r²SCAN+rVV10 predicts that AgHg2InSe4 (Cm) has a ρ of 6.93 g/cm^3, a decomposition energy (negative if stable) of 29 meV atom⁻¹ and a cohesive energy of 2.61 eV/atom.

GGA-PBEsol gives rutile ruthenia a ΔE_f of -1.11 eV/atom. Experimentally, it has a formation enthalpy of -313.5 kJ/mol (298.15 K, solid-electrolyte emf with measured heat capacities).

r²SCAN predicts that indium aluminum oxide (InAlO₃) (R3̄, no. 148) (temperature: 300, grain: 20) has a maximum directional lattice thermal conductivity at 300 K from the Boltzmann transport equation with r2SCAN of 14.47 W/(m·K), an isotopically pure average lattice thermal conductivity at 300 K (r2SCAN, BTE) of 13.35 W/(m·K), a proportion of heat-carrying phonon scattering due to four-phonon interactions in an r2SCAN BTE calculation at 300 K of 3.3 %, a cutoff MFP giving half of the total lattice thermal conductivity at 300 K by the BTE with the r2SCAN meta-GGA of 97.4 nm, a κ_lat along the a axis at 300 K from the phonon Boltzmann equation in r2SCAN of 12.77 W/(m·K) and a lattice thermal conductivity along the b axis at 300 K (BTE, r2SCAN) of 12.77 W/(m·K).

linear response in r²SCAN predicts that Ti3GaC2 (P63/mmc) has an electron-phonon coupling constant λ of 0.23.

r²SCAN gives iron titanium silicide (Fe₂TiSi) (Fm3̄m, no. 225) a ΔE_f of -0.53 eV/atom.

r²SCAN+rVV10 predicts that yttrium copper antimonide (Y₄Cu₃Sb₈) (P4̄m2, no. 115) (spin polarisation off) has a ρ of 7.12 g/cm^3, a cohesive energy of 4.23 eV/atom and an electronic density of states at the Fermi level N(E_F) of 0.257 per eV per atom.

G₀W₀@r²SCAN predicts that LiSrCu intermetallic (C2/m, no. 12) has an inelastic lifetime τ of 2 eV electrons in the G0W0 approximation of 3.15 fs, an electron IMFP at 2 eV (G0W0) of 1.2 nm, an electron IMFP at 5 eV (G0W0) of 0.3 nm, a G0W0 quasiparticle lifetime of holes 2 eV below the Fermi level of 6.2 fs and an inelastic scattering length of holes at 2 eV in the G0W0 approximation of 1.3 nm.

r²SCAN predicts that titanium carbide (Ti₃C) (Immm, no. 71) has a ρ(300 K) for 8 nm × 8 nm wire (r2SCAN, SOC-corrected where applicable) of 46.7 uOhm cm, a r2SCAN Drude scattering time τ of electrons at 300 K, including any SOC correction of 6.7 fs, a r2SCAN Ziman electron-phonon resistivity at 77 K, SOC-corrected where applicable of 7.79 uOhm cm, a Drude plasma energy at the r2SCAN level, with any correction for the spin-orbit interaction of 3.50 eV, a phonon-limited TCR at 300 K (r2SCAN, including any SOC correction) of 0.386 % per K and a ρ_max/ρ_min over directions (r2SCAN, SOC-corrected where applicable) of 2.26.

r²SCAN+U, with HSE06's ε∞ gives Ca2CuO3 (Immm) a maximum zone-center phonon frequency with LO-TO splitting of 748 cm^-1 and a birefringence in the static limit of 0.514.

r²SCAN gives indium titanium nitride (InTi₃N₂) (P6₃/mmc, no. 194) (spin-orbit: if heavy) a r2SCAN electron-phonon resistivity at 300 K in the lowest-resistivity direction, including any SOC correction of 74.82 uOhm cm, a ρ_max/ρ_min over directions (r2SCAN, SOC-corrected where applicable) of 1.05, a r2SCAN Ziman electron-phonon resistivity at 77 K, SOC-corrected where applicable of 5.62 uOhm cm, a phonon-limited TCR at 300 K (r2SCAN, including any SOC correction) of 0.448 % per K, a r2SCAN Drude scattering time τ of electrons at 300 K, including any SOC correction of 8.0 fs and a Drude plasma energy at the r2SCAN level, with any correction for the spin-orbit interaction of 2.82 eV.

r²SCAN+rVV10, at 300 K with vibrations predicts that Al2GeTe (I-42d) has a mean atomic volume at T = 300 K (r²SCAN, lattice vibrations included) of 26.70 Å^3/atom.

phonons alone in r²SCAN, at 300 K gives Ba₇LaRh₃ intermetallic (Cm, no. 8) (remark: relaxed again to a volume 9% larger than its try's) a conduction-electron mean free path at 300 K calculated with r2SCAN plus any correction for spin-orbit interaction of 7.8 nm and a ρ_ph(300 K) from r2SCAN with any SOC correction of 52.91 uOhm cm.

r²SCAN+rVV10 gives K3TiSe3 (P21/c) a ρ of 3.14 g/cm^3, a decomposition energy (negative if stable) of 3 meV atom⁻¹ and a cohesive energy of 3.67 eV/atom.

r²SCAN predicts that TiNbSbO₆ (Cc, no. 9) has a ρ of 5.35 g/cm^3, a decomposition energy (negative if stable) of 10 meV atom⁻¹ and a cohesive energy of 6.05 eV/atom.

r²SCAN predicts that nickel arsenide (Ni₇As) (Fm3̄m, no. 225) has a ΔE_f of -0.05 eV/atom.

r²SCAN predicts that magnesium orthogermanate (Imma, no. 74) has a calculated E_gap of 3.80 eV. Experiment gives Mg2GeO4 (spinel, Fd-3m) an optical gap of 5.1 eV (film, spectroscopic ellipsometry).

r²SCAN+D4 gives AsTeS2 (P1) a lowest zone-center optical phonon frequency of 35 cm^-1, a maximum zone-center phonon frequency with LO-TO splitting of 381 cm^-1 and a total (electronic + ionic) dielectric constant normal to the layers of 6.19.

r²SCAN predicts that ZrTe (P-6m2) has a root mean square Fermi velocity of 2.81 10⁵ m/s, an a-axis plasma frequency of 0.95 eV, a plasma energy along the b direction of 0.95 eV and a ħω_p,c of 1.19 eV.

r²SCAN predicts that wurtzite-derived zinc silicon nitride has a ρ of 4.91 g/cm^3, a decomposition energy (negative if stable) of -206 meV atom⁻¹ and a cohesive energy of 4.90 eV/atom.

r²SCAN, from the optical spectrum gives scandium nickel germanide (ScNiGe) (Pnma, no. 62) an ω_p,intra of 3.56 eV.

r²SCAN+rVV10 predicts that Bi6IO12 (R-3) (remark: the magnetic order is undecided) has a magnetic moment of 0.05 μB per atom.

r²SCAN gives lutetium hafnium nitride (LuHfN₂) (R3̄m, no. 166) a bulk elastic modulus of 236 GPa.

Eliashberg theory (on r²SCAN's linear response, with PBEsol's spin-orbit correction) predicts that CaHg3 (P63/mmc) has a Sommerfeld coefficient γ (r2SCAN, SOC-corrected where applicable) of 6.68 mJ/(mol K²), an anisotropic Migdal–Eliashberg critical temperature T_c (r²SCAN, SOC-corrected where applicable) of 1.9 K, an electron-phonon mass enhancement parameter λ at the r2SCAN level, after any spin-orbit coupling correction of 0.77, an isotropic Eliashberg T_c (r2SCAN, SOC-corrected where applicable) of 1.8 K, a London magnetic penetration depth of the defect-free crystal (r2SCAN plus any SOC correction) of 52 nm and a ξ_clean (r²SCAN, incl. spin-orbit coupling correction, if any) of 317 nm.

r²SCAN gives the (100) face of CsCl-type HfOs a surface energy of 3.02 J m-2.

r²SCAN, from the elastic constants predicts that magnesium platinum oxide (MgPt₃O₆) (Cmmm, no. 65) has a v_L (polycrystal) of 5.50 km/s, a v_t (polycrystal) of 2.74 km/s and a Debye temperature (T_D) derived from the elastic tensor of 404 K.

r²SCAN+U predicts that SrCoRuO5 (C2/c) has a ρ of 5.29 g/cm^3 and a decomposition energy (negative if stable) of 37 meV atom⁻¹.

r²SCAN gives ThCo2Ga3 (P6/mmm) a max. atomic moment of 0.76 Bohr magnetons, a saturation magnetic polarisation J_s of 0.00 T, an absolute value of the spin polarization at E_F of 0.00 % and a lowest energy among non-FM spin configurations, referenced to FM of -19 meV per magnetic atom.

HSE predicts that CaGe(BO₃)₂ (R3̄, no. 148) has a calculated E_gap of 6.70 eV.

r²SCAN predicts that Tb₂Co₂In intermetallic (Cmmm, no. 65) has a bulk elastic modulus of 75 GPa.

r²SCAN+rVV10 gives GaGeTe₃ (P3̄1m, no. 162) a ρ of 5.83 g/cm^3, a decomposition energy (negative if stable) of 68 meV atom⁻¹ and a cohesive energy of 3.08 eV/atom.

r²SCAN predicts that CsAsF4 (P21) has a magnetic moment of 0.00 μB per atom.

Meep, on r²SCAN+rVV10 gives MgZrBi (P4/nmm) a photomask dense-line image contrast of 91.7 % and a best focus (BF) difference between two pitches on the photomask of 14.1 nm.